Calculated properties

Within HSE06 hybrid DFT, TiO2 [C2/m, #12] is found to have a computed VBM–CBM gap of 4.05 eV. When TiO2 (anatase, I41/amd) is measured, the band gap is 3.2 eV.